| compound | symmetry | method | volume per atom [Å3/atom] | lab value |
|---|---|---|---|---|
| NaZnAs | P4/nmm, #129 | DFT (r2SCAN) | 20.2 | - |
| PaFeC2 | Amm2, #38 | DFT (r2SCAN) | 12.2 | - |
| V4Mo2ZnSn | Pmmm, #47 | DFT (r2SCAN) | 15.0 | - |
| CaMg4Tl2Ge | P4/mmm | DFT (r2SCAN) | 24.8 | - |
| Pt2ZnAl3 | Pn-3m | r²SCAN+rVV10 | 17.0 | - |
| Rb2Ba4O | F-43m, #216 | DFT (PBE) | 68.5 | - |
| huanzalaite (MgWO4) | - | r²SCAN+U | 10.9 | volume 10.98 Å³/atom (diffraction) |
| Sr3Hg2 | P4/mbm, #127 | DFT (r2SCAN) | 36.4 | - |
| BNH2 | Amm2, #38 | HSE06+D3 | 9.1 | BNH2 (P43212): volume 10.14 Å³/atom (diffraction) |
| cubic NiP2 | Pa-3, #205 | DFT (r2SCAN) | 13.4 | NiP2 (C2/c): volume 14.50 Å³/atom (diffraction) |
| AgGaGeSe4 | I-4, #82 | DFT (r2SCAN) | 25.5 | - |
| ScIr3B | Pm-3m, #221 | DFT (r2SCAN) | 14.0 | volume 12.79 Å³/atom (diffraction) |
| RbScO2 | P63/mmc | hybrid DFT (HSE06) | 14.6 | volume 14.63 Å³/atom (diffraction) |
| Lu2CBr2 | R-3m | r²SCAN+rVV10 | 21.9 | - |
| AgScS2 | Cmmm, #65 | DFT (r2SCAN) | 19.4 | - |
| KNa2Li(SO4)2 | P3, #143 | DFT (r2SCAN) | 12.5 | - |
| Li2CaIr2 | I4/mmm, #139 | DFT (r2SCAN) | 17.6 | - |
| LiPt8Ga16 | Fm-3m, #225 | DFT (r2SCAN) | 16.9 | - |
| ThMg3C | Cmcm, #63 | DFT (PBEsol) | 21.4 | - |
| YPtIn2 | Cmcm | DFT (r2SCAN) | 22.0 | - |
| orthorhombic CaCl2 | Pnnm | r²SCAN+rVV10 | 27.4 | volume 28.09 Å³/atom (diffraction) |
| SrHgPb | P6_3mc, #186 | DFT (r2SCAN) | 30.5 | - |
| In2(NO2)Cl5 | C2, #5 | rev-vdW-DF2 | 24.3 | - |
| LiNbCl6 | R-3, #148 | r²SCAN+D4 | 23.4 | - |
| Ca2AuN | Cmcm, #63 | DFT (r2SCAN) | 19.7 | volume 19.89 Å³/atom (diffraction) |
| CsMoAsO6 | P43 | DFT (r2SCAN) | 13.7 | - |
| AgIrO2 | R-3m, #166 | r²SCAN+rVV10 | 13.2 | - |
| ThRhGa | P-62m, #189 | r²SCAN+rVV10 | 20.1 | - |
| MgBeF4 | Cmcm, #63 | DFT (r2SCAN) | 10.5 | - |
| SrGaSi | P-6m2 | DFT (r2SCAN) | 23.9 | - |
| V3Ga2Al7 | I4/mmm | DFT (r2SCAN) | 14.4 | - |
| PbHg2F6 | P-3m1, #164 | DFT (r2SCAN) | 15.2 | - |